Cd1 Mg1 Se3 Zn1 (P3m1, no. 156)
functional: PBEsol
atomic volume: 25.5 Å³ per atom

F7 K2 Mn2 Rb1 (I4/mmm, no. 139), +1% biaxial strain in the (001) plane
functional: PBE
remark: not the ground state; without LO-TO splitting
maximum zone-center phonon frequency (no LO-TO splitting): 391 cm^-1

ordered Si0.25Ge0.75 (P-4m2, no. 115)
functional: GFN1-xTB (tight binding)
atomic volume: 23.7 Å³ per atom

Na1 Nb1 O6 Sb2 (P4mm, no. 99)
functional: LDA
remark: doubtful: it includes the strain energy of another functional's geometry
E_f: -1.95 eV/atom

Pb2ZrTiO6 (PZT 50/50) (P4mm, no. 99)
functional: PBE
lowest zone-center optical phonon frequency (negative if imaginary): 46.17 cm^-1
average high-frequency dielectric constant: 6.171
static refractive index n(0) averaged over directions: 2.484
signed birefringence (nε − nω): -0.085
experiment: PbZr0.5Ti0.5O3 (alloy, P4mm): refractive index = 2.54 (film, ellipsometry at 633 nm); PbZr0.5Ti0.5O3 (perovskite, P4mm): electronic permittivity = 5.64 (film, spectroscopic ellipsometry)

elpasolite (dipotassium sodium hexafluoroaluminate)
functional: PBE+D3
remark: doubtful
reciprocal of the direction-averaged inverse hole effective mass: 3.947 m0

Ta2CN (P-6m2), -1.2% uniaxial strain along [0001]
functional: SevenNet-0 (machine-learned potential)
atomic volume: 11.3 Å³ per atom

Mn1 O9 Sr3 Ti2 (P63/mmc, no. 194)
functional: PBE+U
E_f: -3.18 eV/atom

As3 Ga5 In1 P3 (Pm, no. 6), +3% uniaxial strain along [001]
functional: GFN1-xTB (tight binding)
atomic volume: 23.7 Å³ per atom

Cu2 Ga1 In1 O4 (P-3m1, no. 164), +1.5% shear strain between [11-20] and [1-100]
functional: PBEsol
mean distance to the closest neighbouring atom: 1.897 Å
shortest O–X distance (X in the first shell): 1.833 Å
maximum first-shell bond length around oxygen: 2.061 Å

Bi1 C3 In1 N6 (R3c, no. 161)
functional: MACE-MPA-0 (machine-learned potential)
bulk modulus B: 66 GPa

Mo1 Re1 S4 (P-6m2, no. 187)
functional: optB88-vdW
atomic volume: 18.3 Å³ per atom

Nb1 O6 Pb2 Zr1 (P4/mmm, no. 123), +3.6% shear strain between [110] and [001]
functional: PBEsol
remark: doubtful: the cells may differ in a second way, such as a distortion that only some of them made, so their differences needn't come from the stated change
mean distance to the closest neighbouring atom: 2.150 Å
shortest Pb–X distance (X in the first shell): 2.634 Å
maximum first-shell bond length around lead: 3.153 Å

CrBr3 (chromium(III) bromide), free-standing 2D crystal, +1.5% biaxial strain in its plane
functional: HSE06
EA: 4.76 eV

Mn1 P1 V1 (P4/nmm, no. 129)
functional: PBE
atomic volume: 12.1 Å³ per atom

Ba1 O6 Pb1 Sn1 Zr1 (Pmmm, no. 47)
functional: PBEsol
remark: doubtful
reciprocal of the direction-averaged inverse hole effective mass: 1.496 m0

CsAlBrF2 (Imm2)
functional: PBE
calculated density: 2.947 g cm⁻³
mean distance to the closest neighbouring atom: 2.226 Å
a-axis lattice constant: 9.237 Å
unit-cell edge length b: 9.409 Å
unit cell dimension c: 7.203 Å
mean bond length between the Al site and its 4 nearest neighbours: 2.290 Å

WMoO6 (Imma), +0.5% biaxial strain in the (100) plane
functional: SCAN
calculated electronic band gap: 0.45 eV

ordered Sc0.75In0.25N (P4/mmm, no. 123)
functional: GW (G0W0 from PBE)
calculated smallest direct gap: 1.267 eV

Ta1 Te4 W1 (P-6m2, no. 187), -1% biaxial strain in the (0001) plane
functional: rev-vdW-DF2
perpendicular strain ε⊥ along the (0001) normal: 0.539 %

Cu2O (dicopper oxide) (Pn-3m, no. 224), -1.5% uniaxial strain along [001]
functional: rigid-ion Morse (force field)
lowest zone-center optical phonon frequency (negative if imaginary): -38.33 cm^-1

Li2PbO2 (C2/c)
functional: PBE
average electron effective mass: 0.61 m0

ThPt3 (Pm-3m)
functional: AM05+SOC
calculated electronic band gap: 0.00 eV

O5 Ta1 V1 (Pm, no. 6)
functional: PBE
calculated smallest direct gap: 1.367 eV